Simulation summary

Crystal; Symmetry; Case; Functional; Remark; Result; lab value
PbSe; Cmcm; -; HSE06@PBE; doubtful: the k-points may have missed a band edge, or a crossing of bands; computed direct band gap 1.199 eV; PbSe (rocksalt, Fm-3m): smallest direct gap = 0.29 eV (300 K)
Cd5 Hg1 Te6; C2/m; -; r²SCAN; -; volume 29.5 Å3/atom; -
Bi1 Nb1 Se4; Cmmm; -; MACE-MPA-0 (machine-learned potential); -; volume 28.7 Å3/atom; -
MgLiSn; F-43m; -; PET-OMAD-S (machine-learned potential); -; formation energy from the elements -0.13 eV/atom; -
NiAs-type platinum monobismuthide; -; -; PBEsol; -; volume 23.4 Å3/atom; volume = 22.13 Å³/atom (diffraction)
SnSi5; Cmc21; -; PBE; -; volume 24.1 Å3/atom; -
Al1 Bi1 Co2; P2_1; uniaxial ε_[010] = +1%, ε_⊥ = 0; PBE; -; "strain energy 0.872 meV per atom; σ (uniaxial, tension positive) 1.862 GPa"; -
Ru3 Si2 Th1; P6/mmm; (11-20) biaxial strain, ε = +1%; r²SCAN; -; "unit-cell edge length a 5.675 Å; cell length c 3.596 Å; mass density 9.880 g cm⁻³; average nearest-neighbor distance 2.562 Å; distance from thorium to the closest atom in its first coordination shell 3.249 Å; longest Th–X distance (X = first-shell neighbor) 3.596 Å"; -
Ag3 Co3 Sn2; Pmm2; -; PBE; -; "density of states N(E) averaged over approximately E_F ± 0.2 eV 1.038 states/eV per atom; electron spin polarization in an energy window around E_F -65.45 %"; -
Ba1 Mn1 Sn2; I4/mmm; -; PET-OMat-S (machine-learned potential); -; volume 31.7 Å3/atom; -
O4 Si1 Sn1; F-43m; -; B3LYP; -; computed direct band gap 4.867 eV; -
W2V2Ge3Si5; Pm; -; PBEsol; -; volume 13.6 Å3/atom; -
MnSe; R-3m; -; r²SCAN; -; computed band-gap energy 1.26 eV; MnSe (NaCl type, Fm-3m): band gap = 2.5 eV
Cd1 Te2 Zn1; P3m1; ε_[11-20] = -3%, uniaxial; MACE-MPA-0 (machine-learned potential); without LO-TO splitting; top zone-centre optical mode 159 cm-1; -
W3TiSe5Te3; P3m1; -; LDA; doubtful: it includes the strain energy of another functional's geometry; formation energy from the elements -0.49 eV/atom; -
SrCdF4; P4/mmm; -; PBE; -; volume 15.3 Å3/atom; -
Ir2RhAl3; P4/mmm; -; PET-OMat-S (machine-learned potential); -; "C44 119.8 GPa; Voigt-Reuss-Hill Poisson ratio ν_VRH 0.295; longitudinal wave velocity of the polycrystalline aggregate 5.508 km s⁻¹; aggregate shear-wave velocity V_S 2.969 km s⁻¹; θ_D^el 413.1 K"; -
WMoSe3Te; P3m1; +1.6% biaxial strain in the (0001) plane; rev-vdW-DF2; -; computed band-gap energy 0.43 eV; -
Ba1 Bi2 Mg2; P-3m1; -; PW91; -; computed band-gap energy 0.53 eV; -
Al5 As6 Ga1; Pmm2; +3% (001) biaxial strain, out-of-plane dimension fixed; PBE; -; "average nearest-neighbor distance 2.532 Å; distance from arsenic to the closest atom in its first coordination shell 2.529 Å; longest As–X distance (X = first-shell neighbor) 2.545 Å"; -
Ge3 Si5 Sn4; Cm; -; LDA; -; "distance from silicon to the closest atom in its first coordination shell 2.300 Å; longest Si–X distance (X = first-shell neighbor) 2.612 Å"; -
rutile germanium(IV) oxide; P4_2/mnm; ε_[100] = -0.8%, uniaxial; HSE06@PBE; -; computed direct band gap 3.445 eV; unstrained GeO2 (rutile, P42/mnm): band gap = 4.68 eV
Co1 Fe2; Fmmm; (001) biaxial strain, ε = -3%; PBE; -; "unit-cell edge length a 2.754 Å; b 3.919 Å; cell length c 12.31 Å; mass density 8.527 g cm⁻³; average nearest-neighbor distance 2.395 Å; distance from iron to the closest atom in its first coordination shell 2.395 Å"; -
S3 Se5 Sn4; Cm; -; HSE06@PBE; -; computed band-gap energy 1.08 eV; -